Calculated properties

Tl2BaPtO4 (space group I-4m2, No. 119)
functional: PBEsol
mean atomic volume: 17.2 Å³/atom

CeCoGe3 (space group I4mm)
functional: PET-OMat-S (machine-learned potential)
mean atomic volume: 18.3 Å³/atom
experimental value: volume 18.34 Å³/atom (diffraction)

ScRuGa (space group P-62m, No. 189)
functional: WC
mean atomic volume: 16.0 Å³/atom

ordered PbSe0.5Te0.25S0.25 (space group Cm, No. 8)
functional: PBEsol
mean atomic volume: 28.9 Å³/atom

Al3Se2S2 (space group C2/m, No. 12)
functional: SG4
mean atomic volume: 18.4 Å³/atom

CdZn2S3 (space group P3m1, No. 156), 1.5 GPa
functional: PET-OMat-S (machine-learned potential)
mean atomic volume: 21.6 Å³/atom

Cd2Mg3ZnS2Se4 (space group P1)
functional: PBEsol
mean atomic volume: 24.9 Å³/atom

BaLa2Se3 (space group P-3m1, No. 164)
functional: PBEsol
mean atomic volume: 29.4 Å³/atom

B2 PdAl (space group Pm-3m, No. 221)
functional: HSE06
mean atomic volume: 14.2 Å³/atom

PtPdNi2Si2 (space group P4mm, No. 99)
functional: SCAN
mean atomic volume: 12.3 Å³/atom

B2NP (space group P3m1, No. 156), (10-10)-plane biaxial strain: +2%
functional: PBEsol
mean atomic volume: 9.0 Å³/atom

K2ZnO2 (space group I4/mmm, No. 139)
functional: OFR2
mean atomic volume: 19.6 Å³/atom

LuInO3 (space group Imma, No. 74)
functional: HSE06
mean atomic volume: 13.2 Å³/atom

Mg4BeCdTe6 (space group Cm, No. 8)
functional: PET-OMat-S (machine-learned potential)
mean atomic volume: 32.6 Å³/atom

Sc4SbTe4 (space group C2/m, No. 12)
functional: HSE06
mean atomic volume: 27.7 Å³/atom

Mg2Cu3S4Te (space group R3m, No. 160)
functional: HSE06
mean atomic volume: 21.1 Å³/atom

BaZn2GaSn (space group I4mm, No. 107)
functional: r2SCAN+SOC
mean atomic volume: 23.8 Å³/atom

ordered FrTlI1.5Br0.5 (space group Pm, No. 6), uniaxial [001] strain of +1%
functional: PBEsol
mean atomic volume: 47.2 Å³/atom

BaMgSeS (space group Pmm2, No. 25)
functional: LDA
mean atomic volume: 25.7 Å³/atom

YSc2GaN4 (space group Pmm2, No. 25)
functional: PET-OMAD-S (machine-learned potential)
mean atomic volume: 14.2 Å³/atom

LaYInAl (space group F-43m, No. 216)
functional: MACE-MPA-0 (machine-learned potential)
mean atomic volume: 27.4 Å³/atom

β-zirconium molybdate, uniaxial [010] strain of -2.4%
functional: r2SCAN
mean atomic volume: 12.9 Å³/atom
experimental value: unstrained ZrMo2O8 (C2/c): volume 13.00 Å³/atom (diffraction)

SrCaSF2 (space group P4/mmm, No. 123), SL with (m, n) = (2, 2)
functional: PBEsol
mean atomic volume: 17.5 Å³/atom

V4CrMo5 (space group Amm2, No. 38)
functional: r2SCAN
mean atomic volume: 14.2 Å³/atom

RbLi2As (space group R-3m, No. 166)
functional: PBEsol+D3(BJ)
mean atomic volume: 23.3 Å³/atom

TaNi3 (space group Pm-3m, No. 221)
functional: HSE06
mean atomic volume: 12.1 Å³/atom
experimental value: TaNi3 (Pmmn): volume 12.34 Å³/atom (diffraction)

Ag2ZnGeTe4 (space group I-4, No. 82)
functional: PET-OMAD-S (machine-learned potential)
mean atomic volume: 29.8 Å³/atom

niobium diphosphide (space group C2/m, No. 12), uniaxial [010] strain of +1.2%
functional: r2SCAN
mean atomic volume: 16.2 Å³/atom

Mg2SeTe (space group R3m)
functional: HSE06
mean atomic volume: 29.8 Å³/atom

Ga3BiSe4Te2 (space group Cm, No. 8)
functional: r2SCAN+rVV10
mean atomic volume: 27.6 Å³/atom

Ga4Al3NSb6 (space group R3m)
functional: PET-MAD-S 1.6 (machine-learned potential)
mean atomic volume: 26.4 Å³/atom

Ta2WTi3 (space group Amm2, No. 38)
functional: PBEsol
mean atomic volume: 16.7 Å³/atom